DFT results

compound & space group & system & method & result & experimental value \\
\hline
LiBr & F-43m, no. 216 & - & DFT (PBE) & V/N 25.6 Å³ per atom & LiBr (Fm-3m): volume = 20.81 Å³/atom (diffraction) \\
Sb2Al2P3As & P3m1, no. 156 & - & HSE06 hybrid DFT & calculated bandgap 0.00 eV & - \\
face-centered cubic Sr & - & - & DFT (PBEsol) & ν (Hill average) 0.276 & Poisson's ratio = 0.284 \\
LuCo3B2 & P6/mmm, no. 191 & - & DFT (PBEsol) & V/N 10.3 Å³ per atom & volume = 10.77 Å³/atom (diffraction) \\
α-Ta2C & P-3m1, no. 164 & - & DFT (PBE) & N(E) within ~0.2 eV of EF 0.235 states/eV per atom; Fermi-surface average of vF 4.496 10⁵ m/s & - \\
Hg2STe & P3m1 & - & DFT (PBEsol) & density ρ 7.771 g/cc; mean nearest-neighbour distance 2.618 Å; a-axis lattice constant 4.381 Å; unit-cell edge length c 7.210 Å; mean Hg-site bond distance (CN = 4) 2.695 Å & - \\
hexagonal close-packed Pb & - & - & EAM (force field) & V/N 30.4 Å³ per atom & volume = 29.31 Å³/atom (diffraction) \\
rock-salt CaS & Fm-3m, no. 225 & +2% uniaxial strain along [001] & DFT (PBEsol) & density ρ 2.645 g/cc; mean nearest-neighbour distance 2.808 Å; distance from calcium to the closest atom in its first coordination shell 2.808 Å; maximum first-shell Ca–neighbour separation r_max 2.872 Å; average transverse strain -0.277 % & unstrained CaS (rock salt, Fm-3m): density = 2.602 g/cm³ (298 K, X-ray density) \\
CuAu-ordered In0.5Ga0.5P & P-4m2, no. 115 & - & rSCAN & harmonic mean of the directional hole effective masses 0.197 mₑ & - \\
zinc-blende GaP & - & +1.2% biaxial strain in the (001) plane & SCAN & conduction-band effective mass 0.31 mₑ & unstrained GaP (zincblende, F-43m): electron mass = 0.35 m_e \\
wurtzite SiGe & P63mc & -1.6% biaxial strain in the (0001) plane & DFT (PBEsol) & modulus of rigidity (Hill average) 58.42 GPa; Hill-averaged Young's modulus 144.4 GPa; elastic constant C11 182.6 GPa; elastic constant C12 55.70 GPa; elastic constant C13 35.73 GPa & - \\
ordered AlP0.75As0.25 & R3m, no. 160 & - & DFT (PBE) & transverse wave speed cT in a polycrystalline solid 4.173 km s⁻¹; Debye temperature from elastic constants 495.8 K & - \\